compound & symmetry & system & expt. & theory & computed band gap [eV] \\
\hline
SrCdBiF (strontium cadmium bismuth fluoride) & P4/nmm & on the lattice of SrCdSbF & - & HSE06@PBE & 1.27 \\
PtPdSi2 (platinum palladium silicide) & Pmn2_1 & +1.2% uniaxial strain along [100] & - & revPBE & 0.00 \\
FeTaS4 & P-6m2 & +4.5% biaxial strain in the (0001) plane & - & rev-vdW-DF2 & 0.00 \\
Sr2GaNbO6 (strontium gallium niobium oxide) & P4/mmm & - & Sr2GaNbO6 (I4/m): band gap = 3.8 eV (powder, diffuse reflectance) & LDA & 0.71 \\
Gd2O3 & P-3m1 & on the lattice of Y2O3 & unstrained Gd2O3 (Ia-3): band gap = 5.2 eV & PBE0 & 6.36 \\
Hf2Zr2SnS10 (hafnium zirconium tin sulfide) & P-3m1 & -0.75% biaxial strain in the (0001) plane & - & PBE0@PBE & 2.34 \\
SnSeTe & P3m1 & at 2 GPa & - & LDA & 0.00 \\
InS (indium sulfide) & R3m & - & InS (Pnnm): band gap = 1.9 eV (single crystal, 300 K, optical measurements) & PBE+D3(BJ) & 0.76 \\